Task: estimate the DFT-PBE result for rhombohedral Zn2ScGa3O8 (R-3m).
Answer: bulk modulus K 160 GPa

Q: What does rSCAN give for α-GeS?
A: The average electron effective mass is 0.27 mₑ.

Task: estimate the LAK result for neutral Vac_Ta in cubic Ba2AlTaO6 (Fm-3m) (40-atom cell).
Answer: total spin magnetic moment of the cell 5 μ_B and maximum local spin moment 0.475 μ_B

Task: estimate the DFT-PBEsol result for tetragonal FeCoNi (I4mm).
Answer: density of states within about 0.2 eV of the Fermi energy 1.133 states/eV per atom, Fermi-surface average of vF 2.626 10⁵ m/s, spin polarisation near the Fermi level -66.39 %, polycrystalline shear modulus in the Voigt-Reuss-Hill approximation 80.17 GPa, VRH Young's modulus 213.4 GPa and elastic tensor component C11 354.9 GPa
In the lab, FeCoNi (Fm-3m) shows a shear modulus of 60 GPa (polycrystal) and a Young's modulus of 162 GPa (polycrystal).

Task: estimate the revPBE result for neutral Vac_O in trigonal In2MoO6 (P-31m) (27-atom cell).
Answer: calculated largest gap near EF 1.326 eV and calculated energy separation between the highest filled and lowest empty states 1.326 eV

Q: What does DFT (LDA) give for a neutral As vacancy (site 3 of 6) in InGa2Al3As6 (Pm) (24-atom cell) (remark: doubtful)?
A: The total spin magnetic moment of the cell is 0.305 μ_B and the maximum local spin moment is 0.089 μ_B.

Q: What does SevenNet-0 (machine-learned potential) give for neutral Vac_Mo in cubic Mo6IrPt (Pm-3) (32-atom cell, from the pure elements)?
A: The defect formation energy is 1.98 eV.

Q: What does DFT-PBE give for a neutral Ag-on-Al antisite in AgAl (P-6m2) (36-atom cell)?
A: The average outward breathing displacement of the defect's nearest neighbours is 0.013 Å and the maximum displacement of a host atom from its unrelaxed position is 0.081 Å.

Q: What does PET-OMat-S (machine-learned potential) give for monoclinic TaNbP2 (Pc)?
A: The lowest optical phonon frequency at Γ (imaginary shown as negative) is 127.1 cm⁻¹.

Task: estimate the DFT-PBEsol result for neutral O_i in tetragonal NaMnP (P4/nmm) (24-atom cell).
Answer: density of states within about 0.4 eV of the Fermi energy 0.581 states/eV per atom, spin polarisation near the Fermi level -42.53 %, total spin magnetic moment of the cell 12.07 μ_B and maximum local spin moment 1.820 μ_B

Task: estimate the DFT (LDA) result for Na3Ta2SbO9 (P-3m1).
Answer: E_f -2.62 eV per atom

Q: What does DFT-HSE06 give for the (110) surface of zinc-blende SiGe (F-43m) (9.9 Å film, hydrogen-capped)?
A: The calculated band gap is 1.82 eV.
Experimentally, Si0.5Ge0.5 (alloy, amorphous) has an optical gap of 1.45 eV (film, hydrogenated a-Si,Ge:H, about 50 at.% Ge, glow discharge, Tauc plot).

Q: What does DFT (LDA) give for a (0001) thin film of AuAg3 (about 10 Å thick)?
A: The work function Φ is 4.96 eV.

Task: estimate the r2SCAN+rVV10 result for Br_S (site 3 of 3) in trigonal TaMoS3Te (P3m1) (1 in 12).
Answer: density of states within about 0.4 eV of the Fermi energy 0.259 states/eV per atom

Q: What does PBEsol+D3(BJ) give for rhombohedral In5PSb4 (R3m) (remark: doubtful)?
A: The density of states within about 0.4 eV of the Fermi energy is 0.056 states/eV per atom.

Q: What does DFT-r2SCAN give for Mn2AlB2 MAB phase?
A: The volume is 8.9 Å³ per atom.
As measured, it has a volume of 9.35 Å³/atom (diffraction).

Q: What does DFT-r2SCAN give for Cd_Ga in trigonal SrGaAl2As (P3m1) (1 in 6)?
A: The density of states within about 0.4 eV of the Fermi energy is 0.233 states/eV per atom.

Q: What does optB88-vdW give for an orthorhombic HfTiSi2(100) slab (Pmn21) (5.5 Å film)?
A: The density of states within about 0.2 eV of the Fermi energy is 0.537 states/eV per atom.

Q: What does DFT-r2SCAN give for a neutral In vacancy (next to 4 P) in In6P5As (C222) (24-atom cell)?
A: The average outward breathing displacement of the defect's nearest neighbours is -0.051 Å and the maximum displacement of a host atom from its unrelaxed position is 0.099 Å.

Q: What does PBE+D3(BJ)+SOC give for alpha-Bi2Se3 (remark: doubtful: it includes the strain energy of another functional's geometry)?
A: The E_f is -0.33 eV per atom.
In experiments on Bi2Se3 (R-3m), the formation enthalpy is -0.3016 eV/atom (298.15 K, selected average of experimental determinations).

Task: estimate the r2SCAN+D3(BJ) result for a sheet of epsilon-GaTe (P-6m2) (2 layers).
Answer: calculated minimum direct energy gap 1.779 eV
As measured, GaTe (P63/mmc) has a smallest direct gap of 1.45 eV (film, optical transmission).

Task: estimate the DFT-r2SCAN result for Bi_Se in tetragonal Pb3SnSeTe3 (P4/mmm) (1 in 4).
Answer: substitutional energy 1.78 eV

Q: What does PBE+D3(BJ) give for Sb_Sn (site 2 of 4) in orthorhombic Sn4SiGe5 (Imm2) (25% Sb)?
A: The density of states within about 0.4 eV of the Fermi energy is 0.254 states/eV per atom.

Q: What does DFT-PBEsol give for a trigonal BeZn3S3Se(11-20) slab (P3m1) (5.6 Å film)?
A: The ionization energy is 6.12 eV.